crystal	symmetry	system	lab value	functional	remark	result
ScGe2SbSe5	P3m1	-	-	SCAN	doubtful: it includes the strain energy of another functional's geometry	formation energy -0.66 eV/atom
tungsten(IV) oxide (WO2)	P42/mnm	at the lattice parameters of PbO2	-	PBE	-	density of states within about 0.2 eV of the Fermi level 1.150 states/eV per atom
Si8C7Ge	Pm	-	-	LAK	-	density of states within about 0.4 eV of the Fermi level 0.058 states/eV per atom
gamma-CuI	F-43m	-	band gap = 2.95 eV	GW (G0W0@PBE)	-	computed band gap 1.69 eV
SrCaRu2O6	I-42m	-	-	vdW-DF-C09	doubtful: it includes the strain energy of another functional's geometry	formation energy -2.09 eV/atom
SnSiC2	Pmm2	-	-	PET-OMAD-S (machine-learned potential)	doubtful: it includes the strain energy of another functional's geometry	formation energy 0.69 eV/atom
PtNi3Ge4	Pm	+1.5% isotropic strain within the (001) plane	-	vdW-DF-cx	doubtful: it includes the strain energy of another functional's geometry	energy relative to the unstrained cell 7.057 meV/atom
HfSeTe	-	2D form	-	PET-OMat-S (machine-learned potential)	-	formation energy -1.09 eV/atom
Eu3Pd3Bi4	I-43d	-	-	PBE+U	-	largest spin moment on one atom 6.730 μB
Ta2O5	Pmmn	+1.5% biaxial strain in the (001) plane	unstrained Ta2O5 (L (β), orthorhombic, P21212): density = 8.31 g/cm³ (11-fold superstructure cell, X-ray density)	PBEsol	-	lattice constant a 3.903 Å; lattice constant b 13.21 Å; lattice constant c 3.859 Å; density 7.376 g/cm³; mean distance to the nearest neighbour 1.955 Å; shortest distance from Ta to its first shell of neighbours 1.929 Å
AlB2-type TiB2	P6/mmm	-	volume = 8.55 Å³/atom (diffraction)	r2SCAN	-	volume 8.5 Å³/atom
wurtzite magnesium telluride	-	-1% isotropic strain within the (0001) plane	unstrained MgTe (β, wurtzite, P63mc): band gap = 3.49 eV (direct)	PBE	-	computed smallest direct gap 2.375 eV
HfWSi	Ima2	-	-	WC	-	density of states within about 0.2 eV of the Fermi level 0.504 states/eV per atom
Cu2NCl	C2	at the lattice parameters of Cu2NBr	-	PBE+D3	-	mean Fermi velocity 2.128 10⁵ m/s
Nb2SiC	P4/mmm	-1% isotropic strain within the (001) plane	-	r2SCAN	-	computed band gap 0.00 eV
IrNi3Si4	Pm	-	-	PBE	-	volume 12.9 Å³/atom
Zn4TeSeS2	Cm	-	-	r2SCAN	-	volume 22.5 Å³/atom
Co3Pd	C2/m	no spin	-	r2SCAN	-	density of states within about 0.2 eV of the Fermi level 2.241 states/eV per atom; mean Fermi velocity 2.076 10⁵ m/s
MoWO6	P4mm	+1.2% isotropic strain within the (110) plane	-	CHGNet 0.3.0 (machine-learned potential)	-	volume 14.8 Å³/atom
KBe2BO3F2	R32	at 15 GPa	KBe2BO3F2 (R32) at ambient pressure: refractive index = 1.492 (at 400 nm, in the basal plane), size of the birefringence = 0.088 (at 400 nm, optically negative)	PBEsol	-	lowest optical phonon at the zone centre (negative if imaginary) 180.1 cm⁻¹; mean electronic relative permittivity 2.689; long-wavelength refractive index (mean over directions) 1.640; birefringence (extraordinary less ordinary index) -0.049
K2CuAs	Cmcm	at a pressure of 1.5 GPa	-	optB88-vdW	-	electron effective mass 0.39 m_e
KI	Fm-3m	at 4.5 GPa	KI (Fm-3m) at ambient pressure: volume = 44.09 Å³/atom (diffraction)	PET-OMat-S (machine-learned potential)	-	volume 36.5 Å³/atom
Mo2Se3Te	P3m1	+1% [11-20] uniaxial strain	Mo2Se3Te (alloy, P63/mmc): optical gap = 1.42 eV (1 layer, photoluminescence peak)	GW (G0W0@PBE)	doubtful	computed band gap 0.94 eV
Ge3Si5	Cm	-	-	GW (G0W0@PBE)	-	computed band gap 0.91 eV